Simulation summary

With r2SCAN+D4, we obtain for NaYbP2S6 (P-1, no. 2) a cell length a of 6.863 Å, a lattice constant b of 7.067 Å, a c-axis length of 9.101 Å, an α of 87.31 deg, a crystallographic angle β of 87.73 deg and an angle between the a and b axes of 88.43 deg. In experiments on Bi3O4Cl (C2/c), the volume is 18.66 Å³/atom (293 K, diffraction). Calculations on Bi3O4Cl (C2/c, no. 15) with DFT-r2SCAN yield a volume per atom of 19.1 Å^3/atom. Calculations on Na3MoO4Cl (P4/nmm, no. 129) with r2SCAN+D4 yield a heat of formation of -2.23 eV per atom. Measurements on SrHfO3 (Pnma) find a formation enthalpy of -1784 kJ/mol (298 K, Kubaschewski's thermochemical tables). With r2SCAN, corrected for spin-orbit coupling, we obtain for SrHfO3 (Pnma) a heat of formation of -3.65 eV per atom. Calculations on rutile ZnF2 (P42/mnm, no. 136) with revPBE (remark: the highest polar mode's) yield a zone-center TO phonon frequency of 323 cm⁻¹. Experiment gives Tm2CdS4 (Fd-3m) a = 11.1 Å (spinel). With r2SCAN+D3, we obtain for spinel Tm2CdS4 a cell length a of 11.062 Å. Experimentally, SnO2 (P42/mnm) has a = 4.72, c = 3.18 Å (powder, room-temperature XRD). With PBE0, we obtain for tetragonal rutile SnO2 a cell length a of 4.753 Å and a c-axis length of 3.189 Å. When GaN (F-43m) is measured, the zone-centre LO phonon is 742 cm⁻¹ (zincblende). Calculations on zinc-blende GaN with HSE06+D3 yield a top Γ-point phonon frequency ν_max with the long-range dipole-dipole (LO-TO) correction of 767 cm⁻¹ and a zone-center LO phonon frequency of 767 cm⁻¹. Measurements on Ba5Ta4O15 (P-3m1) find a static permittivity of 28 (ceramic, at 5.55 GHz). Calculations on Ba5Ta4O15 (P-3m1, no. 164) with DFT (LDA) yield an εs of 34.7. Calculations on Na2Ti3O7 (P21/m, no. 11) with B3LYP yield a cell length a of 8.632 Å, a lattice constant b of 3.790 Å, a c-axis length of 9.239 Å and a crystallographic angle β of 101.77 deg. In the lab, ZnAs2 (P21/c) shows a band gap of 1.05 eV (monoclinic, exciton optical spectroscopy). Calculations on monoclinic ZnAs2 (r2SCAN-optimized structure) with B3LYP yield a calculated energy band gap of 1.27 eV. As measured, LaCuOTe (P4/nmm) has a = 4.181, c = 9.342 Å (Rietveld refinement of powder diffraction). With DFT-r2SCAN, we obtain for LaCuOTe (P4/nmm, no. 129) a cell length a of 4.178 Å and a c-axis length of 9.376 Å. Calculations on BiMg2VO6 (Pnma, no. 62) with PBE+U yield a calculated energy band gap of 3.29 eV. Experimentally, PbWO4 (I41/a) has a bulk modulus of 66 GPa (powder, equation of state fitted to measured pressure-volume data). Calculations on scheelite-type PbWO4 with rev-vdW-DF2 yield a bulk modulus K of 72 GPa. Experimentally, RuP2 (Pnnm) has an optical gap of 0.8 eV (single crystal, 298 K, contains 0.85 wt% Sn from flux, optical absorption edge). Calculations on marcasite-type RuP2 (Pnnm, no. 58) with HSEsol yield a calculated energy band gap of 1.03 eV. With DFT-PBE, we obtain for orthorhombic GdFeO3 a top Γ-point phonon frequency ν_max with the long-range dipole-dipole (LO-TO) correction of 542 cm⁻¹. Experimentally, FeCr2O4 (Fd-3m) has a bulk modulus of 197 GPa (chromite). With r2SCAN+U, we obtain for chromite (FeCr2O4) a bulk modulus K of 193 GPa. Calculations on cotunnite-type SrH2 with r2SCAN0 yield a calculated minimum direct band gap of 5.98 eV. Experiment gives Nd2Zr2O7 (Fd-3m) a formation enthalpy of -4122 kJ/mol (298 K). With revTPSS, we obtain for Nd2Zr2O7 (Fd-3m, no. 227) a heat of formation of -3.47 eV per atom. With DFT-r2SCAN, we obtain for Be4Si2O7(OH)2 (Cmc21, no. 36) a cohesive energy per atom of 5.89 eV per atom. Experimentally, Sc3In (P63/mmc) has an ordered moment of 0.045 μB (for Sc, zero-field magnetization extrapolated to T = 0). Calculations on hexagonal Sc3In (P63/mmc) with B3LYP yield a Sc spin magnetic moment ms of 0.37 Bohr magnetons. Calculations on Heusler Co2FeGe (Fm-3m, no. 225) with MS2 yield a volume per atom of 11.5 Å^3/atom. When CuAl2 (I4/mcm) is measured, the bulk modulus is 117 GPa (powder, equation of state fit). Calculations on θ-CuAl2 (I4/mcm) with LAK yield a bulk modulus K of 111 GPa. With optB86b-vdW, we obtain for YNi2B2C (I4/mmm, no. 139) a magnetic moment of 0.00 μB per atom.